Formula & Space group & System & measured & Functional & Remark & Result \\
\hline
tetragonal In3Au3N2Sb2 & P4mm & 0.5 GPa & - & MACE-MPA-0 (machine-learned potential) & - & average volume per atom 21 Å³ per atom \\
orthorhombic AlInZnO4 & Imma & -4.5% uniaxial deformation along [010], cell otherwise fixed & - & HSE03 & - & computed energy gap 3.9 eV \\
trigonal Zn3S2Se & P3m1 & - & - & GW (G0W0 from LDA) & - & computed direct band gap 2.289 eV \\
rhombohedral CoAgO2 & R-3m & - & - & DFT-PBE & without LO-TO splitting & highest Γ-point phonon frequency 614 cm^-1 \\
mohite (SnCu2S3) & - & - & volume 20.11 Å³/atom (diffraction) & DFT (r2SCAN) & - & average volume per atom 20 Å³ per atom \\
Sc2TaAsN4 & P-6m2 & - & - & DFT-PBE & - & crystal density 7.340 g/cm³; average nearest-neighbor distance 2.234 angstrom; cell length a 3.122 angstrom; c lattice constant 10.77 angstrom; average nearest-neighbor distance at the 6-coordinate As site 2.325 angstrom \\
orthorhombic Zr2ScKO6 & Amm2 & - & - & DFT (r2SCAN) & - & reciprocal of the direction-averaged inverse hole effective mass 1.808 m_0 \\
tetragonal CuNiCoMo & I-4m2 & - & - & PET-MAD-S 1.6 (machine-learned potential) & - & average volume per atom 12 Å³ per atom \\